| Crystal | Symmetry | Case | Method | Remark | Result | observed |
|---|---|---|---|---|---|---|
| InGaSSe | P-6m2 | - | PBE+D3(BJ) | without LO-TO splitting | top zone-centre optical mode 318 cm-1 | - |
| CoAg3 | P-6m2 | biaxial ε∥ = -1%, (0001) plane | DFT (PBE) | doubtful | strain-induced change in total energy 2.182 meV atom⁻¹ | - |
| Ti3IrSi4 | Pm | biaxially strained by +1.6% in the (001) plane, cell otherwise fixed | DFT (PBEsol) | - | density of states within about 0.2 eV of the Fermi energy 0.566 states/eV per atom; strain-induced change in total energy 8.366 meV atom⁻¹; half-trace of the in-plane stress tensor (compression negative) 5.984 GPa | - |
| Ba2PbSnO6 | Fm-3m | 6 GPa | CHGNet 0.3.0 (machine-learned potential) | - | mean atomic volume 15.0 Å3/atom | - |
| W3MoTe8 | P-6m2 | biaxial ε∥ = +3%, (0001) plane | HSE06@PBE | - | theoretical Eg (direct) 1.188 eV | - |
| Fe2IrNi | P2/m | - | DFT (PBE) | not the ground state | density of states within about 0.2 eV of the Fermi energy 1.208 states/eV per atom; mean Fermi velocity ⟨vF⟩ 2.649 10⁵ m/s; spin polarization near EF -0.75 %; maximum local spin moment 2.595 μB | - |
| Mg5ZnO6 | Cm | - | hybrid DFT (HSE06) | - | theoretical Eg (direct) 4.681 eV | - |
| α-MgH2 | - | - | PW91 | - | electron band mass 0.48 m_0 | - |
| Ac2ZnSn | Fm-3m | +1% biaxial strain in the (001) plane, other dimensions held | DFT (r2SCAN) | - | average nearest-neighbor distance 3.502 Å; smallest first-neighbour distance of tin 3.502 Å; distance from tin to the furthest atom in its first coordination sphere 3.502 Å | - |
| Li2TaNbO6 | R-3 | - | GLLB-SC | - | hole effective mass (harmonic mean over directions) 2.119 m_0 | - |
| CoNiSi4 | P4/mmm | - | MACE-MPA-0 (machine-learned potential) | without LO-TO splitting | top zone-centre optical mode 362 cm-1 | - |
| zinc-blende SiC | - | - | rSCAN | - | mean atomic volume 10.3 Å3/atom | volume = 10.35 Å³/atom (diffraction) |
| Pb2AlNbO6 | P4/mmm | +2% biaxial strain in the (100) plane | revTPSS | - | theoretical Eg (direct) 1.033 eV | - |
| Ag2I3 | R-3c | 3 GPa | PET-MAD-S 1.6 (machine-learned potential) | - | mean atomic volume 29.6 Å3/atom | - |
| BiFeO3 | R3m | - | revTPSS | - | net spin moment 0.00 μB per atom | BiFeO3 (perovskite): saturation moment per atom = 0.01 μB (in a saturating field, 5 K, weak ferromagnetism of canted antiferromagnet, epitaxial film, SQUID magnetometry) |
| Li4CaB2O6 | Pnnm | -1.5% biaxial strain in the (100) plane | DFT (PBE) | - | distance from calcium to the furthest atom in its first coordination sphere 2.462 Å; strain perpendicular to the (100) plane 1.575 % | - |
| KGeAsBr2 | P-6m2 | at 1.5 GPa | DFT (PBE) | - | density of states within about 0.2 eV of the Fermi energy 1.202 states/eV per atom | - |
| AgNiAsCl | R3m | biaxial ε∥ = +1.6%, (0001) plane | DFT (PBE) | - | unit-cell parameter a 3.477 Å; unit-cell edge length c 21.77 Å; crystallographic density Dx 6.053 g/cm^3; average nearest-neighbor distance 2.465 Å; smallest first-neighbour distance of chlorine 2.482 Å; distance from chlorine to the furthest atom in its first coordination sphere 2.591 Å | - |
| bcc Ta | - | - | DFT (PBE) | - | density of states within about 0.2 eV of the Fermi energy 1.352 states/eV per atom; mean Fermi velocity ⟨vF⟩ 5.884 10⁵ m/s; G_VRH 65.40 GPa; Young's modulus E in the Hill approximation 176.5 GPa; second-order elastic constant C11 263.9 GPa; second-order elastic constant C12 160.6 GPa | shear modulus = 69 GPa (bcc (A2)), Young's modulus = 186 GPa (wire), C11 = 262 GPa (single crystal, 298 K), C12 = 157 GPa (bcc, single crystal, 300 K, adiabatic) |
| ReO3-type AlF3 | - | biaxially strained by +2% in the (001) plane, cell otherwise fixed | WC | - | electron band mass 0.58 m_0 | - |
| CdMn2ZnTe4 | R3m | - | PW91 | - | hole effective mass (harmonic mean over directions) 0.203 m_0; maximum local spin moment 4.715 μB | - |
| HfTiN2 | P-6m2 | - | DFT (PBE) | - | crystallographic density Dx 9.857 g/cm^3; average nearest-neighbor distance 2.192 Å; unit-cell parameter a 3.061 Å; unit-cell edge length c 5.281 Å; Ti-site bond length averaged over the 6 nearest neighbours 2.177 Å | - |
| TiSnS4 | Imma | - | LAK | doubtful: it includes the strain energy of another functional's geometry | formation energy from the elements -0.94 eV per atom | - |
| GaAs | Fm-3m | lattice fixed to that of InAs | GFN1-xTB (tight binding) | - | aggregate compressional wave velocity VP 3.995 km/s; transverse sound velocity vt of the polycrystalline aggregate 1.852 km/s; Debye temperature from elastic constants 230.7 K | unstrained GaAs (F-43m): longitudinal speed of sound = 5.24 km/s, transverse speed of sound = 3.35 km/s (300 K), Debye temperature = 362 K (273.2 K, calorimetric) |